{"compound": "Cs2CoS2F", "space_group": "P-3m1", "system": "+1.5% uniaxial strain along [0001]", "method": "r2SCAN", "lattice constant a [Å]": 3.663, "lattice constant c [Å]": 11.52, "density [g/cm³]": 5.062, "mean distance to the nearest neighbour [Å]": 2.645, "shortest distance from F to its first shell of neighbours [Å]": 2.914, "longest distance from F to its first shell of neighbours [Å]": 2.914}
{"compound": "AgPb2Br5 (silver lead bromide)", "space_group": "C2/c", "method": "r2SCAN", "lattice constant a [Å]": 16.69, "lattice constant b [Å]": 7.164, "lattice constant c [Å]": 8.013, "density [g/cm³]": 6.424, "mean distance to the nearest neighbour [Å]": 2.901, "β of the conventional cell [°]": 95.82, "measured": "a = 16.697, b = 7.053, c = 7.982 Å (crystal structure determination, on the paper's own axes)"}
{"compound": "Sc2RuNi intermetallic", "space_group": "Fm-3m", "method": "r2SCAN", "energy of formation [eV per atom]": -0.60}
{"compound": "Cd4ZnO5", "space_group": "I4", "method": "MACE-MPA-0 (machine-learned potential)", "lowest optical phonon at the zone centre (negative if imaginary) [cm⁻¹]": 102.9}
{"compound": "CaLaIr2 intermetallic", "space_group": "Fm-3m", "method": "PBEsol", "remark": "without LO-TO splitting", "top optical phonon [cm⁻¹]": 220}
{"compound": "Mg2CdHgZnSe5", "space_group": "Cm", "method": "rMS-RPBEl", "calculated band gap [eV]": 1.33}
{"compound": "CaO (calcium oxide)", "system": "-1.5% uniaxial strain along [110]", "method": "rigid-ion Morse (force field)", "energy relative to the unstrained cell [meV/atom]": 1.354, "uniaxial stress, positive in tension [GPa]": -2.124}
{"compound": "Tl2H2I3Br", "space_group": "Fmm2", "system": "+1% biaxial strain in the (001) plane, other dimensions held", "method": "r2SCAN", "remark": "doubtful: the cell may not be fully relaxed; without LO-TO splitting", "top optical phonon [cm⁻¹]": 1287}
{"compound": "SrEuIr4Ge4 (strontium europium iridium germanide)", "space_group": "Cmmm", "method": "HSE06", "net moment [μB per atom]": 0.70}
{"compound": "4H-ZnS", "system": "+3.6% biaxial strain in the (0001) plane", "method": "PBEsol", "lowest optical phonon at the zone centre (negative if imaginary) [cm⁻¹]": 52.21, "mean lattice thermal conductivity at 300 K [W/(m K)]": 19.34, "lattice thermal conductivity across the c axis at 300 K [W/(m K)]": 19.88, "lattice thermal conductivity along the c axis at 300 K [W/(m K)]": 18.26, "mean lattice thermal conductivity at 300 K with a single isotope of each element [W/(m K)]": 20.32, "measured": "unstrained ZnS (F-43m): thermal conductivity 18.6 W/(m K) (polycrystal, 99.99% dense, 300 K, steady-state longitudinal heat flow); unstrained ZnS (phase not stated): thermal conductivity 0.26 W/(cm K) (300 K); unstrained ZnS (wurtzite, P63mc): thermal conductivity 27 W/(m K) (in the basal plane)"}
{"compound": "Sc6As3TeSe2", "space_group": "C2/m", "method": "r2SCAN", "mean distance from Se to its 6 nearest neighbours [Å]": 2.828, "mean distance from Te to its 6 nearest neighbours [Å]": 2.925}
{"compound": "MgCrO4 (magnesium chromium oxide)", "space_group": "I41/amd", "method": "mBEEF", "remark": "doubtful: it includes the strain energy of another functional's geometry", "energy of formation [eV per atom]": -2.16, "measured": "MgCrO4 (phase not stated): formation enthalpy -318.3 kcal/mol"}
{"compound": "SrCa4CdS6 (strontium calcium cadmium sulfide)", "space_group": "C2/m", "system": "on the lattice of SrCa4CdSe6", "method": "AM05", "calculated smallest direct gap [eV]": 2.081}
{"compound": "Ba3Ga2O6 (barium gallium oxide)", "space_group": "I4/mmm", "system": "on the lattice of Sr3Ga2O6", "method": "mBJ", "calculated band gap [eV]": 3.44}
{"compound": "Zn2SiO4", "space_group": "I-42m", "method": "PBEsol+D3(BJ)", "mean electronic relative permittivity": 3.237, "long-wavelength refractive index (mean over directions)": 1.799, "birefringence (extraordinary less ordinary index)": -0.009, "measured": "Zn2SiO4 (phase not stated): size of the birefringence 0.009 (at 589 nm, biaxial form); Zn2SiO4 (willemite, R-3): refractive index 1.691 (at 589 nm)"}
{"compound": "ScTiZn4Al2 intermetallic", "space_group": "P4/mmm", "method": "r2SCAN", "volume [Å³ per atom]": 15.5}